DFT results

| Formula | Symmetry | Case | Theory | Remark | Result | experiment |
|---|---|---|---|---|---|---|
| TiSiC2 | R3m | - | SevenNet-l3i5 (machine-learned potential) | - | formation energy -0.16 eV per atom | - |
| Cs2KInCl4 | P2/m | - | DFT (LDA) | - | electron effective mass 0.59 electron masses | - |
| TlGaSSe | P63mc | +1.2% biaxial strain in the (0001) plane | PET-MAD-S 1.6+D3(BJ) (machine-learned potential) | - | volume 26.3 Å³ per atom | - |
| InYO2 (indium yttrium oxide) | R-3m | - | DFT-PBEsol | without LO-TO splitting | highest zone-center phonon 566 cm⁻¹ | - |
| Mn-Fe compound Mn3Fe5 | R32 | - | DFT-r2SCAN | doubtful: the cells may be in different spin or electronic states, so their differences needn't come from the stated change | formation energy 0.23 eV per atom | - |
| Sc2ZnTiO6 (scandium zinc titanium oxide) | R-3 | - | MS-B86bl | doubtful | electron effective mass 1.64 electron masses | - |
| Au3TaTe4 (gold tantalum telluride) | P-43m | - | DFT-PBEsol | - | bulk modulus 30 GPa | - |
| SnSi7 (tin silicide) | Amm2 | - | vdW-DF-cx | - | volume 21.8 Å³ per atom | - |
| Nb-Mo compound Nb3Mo5 | P-4m2 | - | DFT-PBEsol | - | phonon-limited resistivity at 300 K 5.1 μΩ cm | - |
| TaPt2 | Immm | +3.6% shear strain between [100] and [010] | DFT (LDA) | - | density of states within about 0.2 eV of the Fermi level 0.499 states/eV per atom; mean Fermi velocity 6.360 10⁵ m/s; energy relative to the unstrained cell 10.54 meV/atom; shear stress 6.097 GPa | - |
| Ta-Ti compound Ta2Ti5 | I4/mmm | - | DFT-PBEsol | - | density of states within about 0.2 eV of the Fermi level 1.922 states/eV per atom | - |
| Au-Ag-Sn-In compound Au2AgSn3In2 | P-4m2 | - | SevenNet-l3i5 (machine-learned potential) | - | lowest optical phonon at the zone centre (negative if imaginary) -36.52 cm⁻¹ | - |
| Zr-Pt-Cu-Al compound Zr3PtCu2Al3 | P-62m | - | rMS-RPBEl | - | volume 17.0 Å³ per atom | - |
| CdSnF6 | P312 | - | r2SCAN+D3(BJ) | - | volume 14.4 Å³ per atom | CdSnF6 (R-3): volume 15.06 Å³/atom (diffraction) |
| Mg-Y-Pd-Rh compound MgYPdRh | F-43m | - | DFT-r2SCAN | - | density 7.389 g/cm³; mean distance to the nearest neighbour 2.866 Å; lattice constant a 6.619 Å; mean distance from the Rh site to its 8 nearest neighbours 2.866 Å | - |
| NaHClBr | Cm | - | DFT-PBEsol | - | bulk modulus 13 GPa | - |
| CsAgHgSe2 | I-4m2 | - | MS1 | - | electron effective mass 0.15 electron masses | - |
| C54 titanium digermanide | - | +1% biaxial strain in the (100) plane | DFT (LDA) | - | volume 15.5 Å³ per atom | unstrained TiGe2 (Fddd): volume 15.97 Å³/atom (diffraction) |
| wurtzite BP | P63mc | -0.8% uniaxial strain along [11-20] | GFN1-xTB (tight binding) | - | computed smallest direct gap 2.571 eV | BP (F-43m): smallest direct gap 4.25 eV (film, photo- and electroreflectance) |
| W2TiMoTe8 (tungsten titanium molybdenum telluride) | P-6m2 | - | HISS | doubtful | computed smallest direct gap 1.003 eV | - |
| SbSO | I4/mmm | +2% uniaxial strain along [110] | HISS | - | lowest optical phonon at the zone centre (negative if imaginary) -159.4 cm⁻¹ | - |
| Li2CaSiS4 | I-42m | - | DFT-PBEsol | - | elastic constant C13 36.14 GPa; elastic constant C33 59.44 GPa; elastic constant C44 26.98 GPa; Poisson's ratio (Hill average) 0.285; longitudinal speed of sound in a polycrystal 5.833 km/s; transverse speed of sound in a polycrystal 3.198 km/s | - |
| A15 Mo3Sn | Pm-3n | -2% biaxial strain in the (001) plane | HISS | - | lowest optical phonon at the zone centre (negative if imaginary) 110.2 cm⁻¹ | - |
| NiPtF6 (nickel platinum fluoride) | R-3 | +1.5% biaxial strain in the (10-10) plane | DFT-r2SCAN | - | lowest optical phonon at the zone centre (negative if imaginary) 148.1 cm⁻¹ | - |
| alpha-oxygen (O) | - | at 4.5 GPa | rVV10 | doubtful | mean distance to the nearest neighbour 1.225 Å; shortest distance from O to its first shell of neighbours 1.225 Å; longest distance from O to its first shell of neighbours 1.225 Å; change in volume -25.55 % | - |
| AlB4N4P | R3m | - | DFT-HSE06 | - | computed band gap 0.44 eV | - |
| wurtzite gallium(III) arsenide | P63mc | - | DFT-PBEsol | - | lowest optical phonon at the zone centre (negative if imaginary) 56.84 cm⁻¹; mean lattice thermal conductivity at 300 K 32.77 W/(m K); lattice thermal conductivity across the c axis at 300 K 32.28 W/(m K); mean lattice thermal conductivity at 300 K with a single isotope of each element 33.35 W/(m K) | GaAs (F-43m): thermal conductivity 0.46 W/(cm K) (high resistivity), thermal conductivity 46 W/(m K) (typical value) |
| γ-germanium monotelluride | Pnma | +3% biaxial strain in the (001) plane, other dimensions held | rVV10 | without LO-TO splitting | highest zone-center phonon 149 cm⁻¹ | unstrained GeTe (rhombohedral, R3m): highest zone-centre phonon 140 cm⁻¹ (A1 mode, Raman) |
| Hf2Ni2Sn | Cmmm | - | DFT-HSE06 | - | lowest optical phonon at the zone centre (negative if imaginary) 86.35 cm⁻¹ | - |
| InGaN2 | P-4m2 | - | GFN1-xTB (tight binding) | - | volume 14.8 Å³ per atom | - |
| LiAgGa2S4 (lithium silver gallium sulfide) | I-42m | -1.2% biaxial strain in the (001) plane | DFT-PBEsol | - | volume 19.9 Å³ per atom | - |
| CdHg5S2Se4 | P1 | -1% biaxial strain in the (001) plane | DFT-r2SCAN | - | lowest optical phonon at the zone centre (negative if imaginary) 18.32 cm⁻¹ | - |